{"compound": "Sr-Cu compound Sr₂Cu", "space_group": "I4/mcm, #140", "system": "Mn_Cu, 1 in 8", "method": "PET-OMat-S (machine-learned potential)", "substitution energy [eV]": 1.27}
{"compound": "HfGeO4", "space_group": "I41/a", "system": "Br substituting for O, 1 in 16", "method": "r2SCAN meta-GGA", "net spin moment of the cell [μB]": 1, "largest spin moment on one atom [μB]": 0.193}
{"compound": "Ca-Pt-Au compound Ca₆Pt₅Au", "space_group": "Immm, #71", "method": "r2SCAN meta-GGA", "density of states within about 0.4 eV of the Fermi level [states/eV per atom]": 0.214}
{"compound": "γ-Y₂Si₂O₇", "method": "vdW-DF3-opt2", "calculated widest gap near the Fermi level [eV]": 4.912, "calculated gap between filled and empty levels [eV]": 4.912}
{"compound": "ordered Mg₀.₅Zn₀.₅Te", "space_group": "Pnma, #62", "system": "neutral Vac_Zn, 32-atom cell", "method": "r²SCAN+D3(BJ)", "remark": "doubtful: the moment doesn't fit the electron count, so bands are partly filled on this k-mesh", "net spin moment of the cell [μB]": 1.336, "largest spin moment on one atom [μB]": 0.376}
{"compound": "MnS2", "space_group": "R-3m", "system": "sheet, 1 layer", "method": "DFT-LDA", "density of states within about 0.2 eV of the Fermi level [states/eV per atom]": 0.443, "spin polarisation near the Fermi level [%]": -28.01, "largest spin moment on one atom [μB]": 2.731}
{"compound": "WSTe", "system": "neutral Te_W (12-fold site) in a sheet, 36-atom cell", "method": "r²SCAN-L", "ionization potential [eV]": 4.75}
{"compound": "BiBaSbB₂O₇", "space_group": "R3, #146", "method": "PBEsol+D3(BJ)", "volume [Å³ per atom]": 13.8}
{"compound": "chalcopyrite CdGeP2", "space_group": "I-42d", "system": "Re substituting for Cd, 1 in 10", "method": "DFT-LDA", "calculated widest gap near the Fermi level [eV]": 0.432, "calculated gap between filled and empty levels [eV]": 0.000, "observed": "undoped CdGeP2 (I-42d): band gap = 1.72 eV"}
{"compound": "AgK₅O₂Cl₂", "space_group": "Cmmm, #65", "system": "neutral Vac_K (13-fold site), 30-atom cell, from the pure elements", "method": "r2SCAN meta-GGA", "defect formation energy [eV]": 2.63}
{"compound": "Ca-Ir-Ga compound CaIrGa₄", "space_group": "Pmma, #51", "system": "(001) slab, 20.7 Å film", "method": "r2SCAN meta-GGA", "density of states within about 0.2 eV of the Fermi level [states/eV per atom]": 0.334}
{"compound": "V4W5", "space_group": "C2/m", "system": "(001) surface, 6.5 Å film", "method": "DFT (PBEsol)", "surface energy [J/m²]": 3.97}
{"compound": "scandium telluride Sc₂Te₃", "space_group": "P2₁/m, #11", "method": "r2SCAN meta-GGA", "volume [Å³ per atom]": 30.7, "observed": "Sc2Te3 (Fddd): volume = 29.41 Å³/atom (298 K, diffraction)"}
{"compound": "TiGe₃O₈", "space_group": "P2/m, #10", "method": "SCAN", "calculated widest gap near the Fermi level [eV]": 1.808, "calculated gap between filled and empty levels [eV]": 1.808}
{"compound": "lanthanum indium oxide LaInO₃", "space_group": "P6₃/mmc, #194", "system": "Ba_La, 1 in 6", "method": "HSE06 hybrid DFT", "remark": "doubtful: the k-mesh, or the interpolation on it, may be too coarse", "calculated widest gap near the Fermi level [eV]": 3.428, "calculated gap between filled and empty levels [eV]": 0.000}
{"compound": "niobium cobalt arsenide Nb₄CoAs", "space_group": "P4/mcc, #124", "method": "SevenNet-l3i5 (machine-learned potential)", "remark": "without LO-TO splitting", "top optical phonon [cm⁻¹]": 325}
{"compound": "tantalum vanadium selenide TaVSe₅", "space_group": "Pmn2₁, #31", "method": "HSE06+D3", "density [g/cm³]": 4.741, "mean distance to the nearest neighbour [Å]": 2.297, "lattice constant a [Å]": 4.597, "lattice constant c [Å]": 14.81, "mean distance from V to its 5 nearest neighbours [Å]": 2.390, "mean distance from Ta to its 5 nearest neighbours [Å]": 2.494}
{"compound": "D024 Pt₃Zr", "method": "r2SCAN meta-GGA", "energy of formation [eV per atom]": -1.12, "observed": "formation enthalpy = -552 kJ/mol (298 K)"}
{"compound": "CsAuTe", "space_group": "Pmma", "system": "neutral Au-on-Cs antisite, 24-atom cell", "method": "HSE06 hybrid DFT", "calculated widest gap near the Fermi level [eV]": 2.193, "calculated gap between filled and empty levels [eV]": 2.193}
{"compound": "Fe-Pt-Pd-Cu compound FePtPdCu", "space_group": "I-4m2, #119", "system": "Pb_Pd, 1 in 8", "method": "MS-PBEl", "density of states within about 0.4 eV of the Fermi level [states/eV per atom]": 0.472, "spin polarisation near the Fermi level [%]": -41.44, "largest spin moment on one atom [μB]": 3.332}
{"compound": "In-Sn compound In₈Sn₃", "space_group": "C2/m, #12", "system": "(110) slab, 8.7 Å film", "method": "HISS", "work function [eV]": 4.06}
{"compound": "La-Pt-Zn compound LaPt₄Zn", "space_group": "Cmmm, #65", "system": "Hg_Zn, 1 in 6", "method": "r2SCAN meta-GGA", "lattice constant a [Å]": 5.525, "lattice constant b [Å]": 9.034, "lattice constant c [Å]": 4.452, "mean distance from the doped site to its 8 nearest neighbours [Å]": 2.755, "change in volume per atom [%]": 1.263}
{"compound": "Ga₃AlIn₂As₄Sb₂", "space_group": "P1, #1", "method": "DFT (PBEsol)", "remark": "doubtful: it relaxed to a cell whose proportions differ from the given one's by over 8%", "volume [Å³ per atom]": 26.3}
{"compound": "Mo₃GeSi₅", "space_group": "Imm2, #44", "system": "(010) slab, 19.3 Å film", "method": "DFT-LDA", "density of states within about 0.2 eV of the Fermi level [states/eV per atom]": 0.339}
{"compound": "Rh-Co compound Rh₂Co₃", "space_group": "I4/mmm, #139", "method": "DFT (PBEsol)", "bulk modulus [GPa]": 247}
{"compound": "magnesium cadmium zinc selenide Mg₂CdZnSe₄", "space_group": "P3m1, #156", "method": "RS-DDH", "calculated widest gap near the Fermi level [eV]": 2.600, "calculated gap between filled and empty levels [eV]": 2.600}
{"compound": "Sc4P3Te", "space_group": "P63/mmc", "method": "HSE06 hybrid DFT", "elastic constant C33 [GPa]": 161.2, "elastic constant C44 [GPa]": 76.81, "Poisson's ratio (Hill average)": 0.222}
{"compound": "tantalum tin selenide TaSnSe₄", "space_group": "C2/m, #12", "system": "nanosheet, 2 layers", "method": "HSE06+D3(BJ)", "calculated band gap [eV]": 0.00}
{"compound": "rock salt YN", "space_group": "Fm-3m, #225", "system": "Au_Y, 1 in 16", "method": "DFT (PBEsol)", "substitution energy [eV]": 6.85}
{"compound": "gold gallium antimonide Au₈Ga₂Sb", "space_group": "C2/m, #12", "system": "(110) slab, 11.2 Å film", "method": "HISS", "remark": "doubtful: the cells may differ in a second way, such as a distortion that only some of them made, so their differences needn't come from the stated change", "work function [eV]": 4.87}
{"compound": "V-Rh compound VRh", "space_group": "P4/mmm, #123", "system": "(110) slab, 3.8 Å film", "method": "HISS", "density of states within about 0.2 eV of the Fermi level [states/eV per atom]": 0.773}
{"compound": "Zn₅SSe₂Te₂", "space_group": "Cm, #8", "method": "HSE06 hybrid DFT", "lattice constant a [Å]": 13.64, "lattice constant b [Å]": 4.127, "lattice constant c [Å]": 10.09, "density [g/cm³]": 5.197, "mean distance to the nearest neighbour [Å]": 2.462, "β of the conventional cell [°]": 119.7}